Simulation summary

[GGA-PBEsol] AuCe₂OP₂ [C2/m]: volume = 18.9 Å³ per atom [measured: volume 20.25 Å³/atom (293 K, diffraction)]